Calculated properties

Within PBEsol, the (11-20) TlGaPAs surface [R3m] (8.3 Å slab) is found to have a mean distance to the nearest neighbour of 2.420 Å, a distance between the film's outermost nuclei of 6.926 Å and a shortest distance between two atoms of 2.316 Å.

Within EAM (force field), TaWMo [I4mm] is found to have a volume of 16 Å³ per atom.

A sheet of ordered GaSe0.625S0.375 was studied in PBEsol+D3(BJ), where its hole mass (harmonic mean over directions) equals 3.554 m_e.

Within LDA, a palladium dopant on a cobalt site in RuCoAl2 [R-3m] (site fraction 1/8) is found to have a density of states within about 0.4 eV of the Fermi level of 0.584 states/eV per atom.

Within PBEsol, the (11-20) surface of InGa4Sb5 [R3m] (4.4 Å film) is found to have a surface energy of 0.4 J/m².

Within PBEsol, the (100) surface of Sc3In2N5 [C2/m] (4.6 Å film) is found to have a work function of 5.2 eV.

the (1 1 0) cubic zinc sulfide surface (15.2 Å slab) was studied in PBEsol, where its ionization potential equals 6.0 eV. In the lab, the (110) surface of ZnS (F-43m) shows an ionisation energy of 7.5 eV ((110) face, photoemission).

A sheet of 2H-niobium disulfide [P63/mmc] (5-layer) was studied in PBE+D3(BJ), where its mean distance to the nearest neighbour equals 2.466 Å, its height between the outermost atoms equals 27.09 Å and its mean spacing of the layers equals 5.989 Å.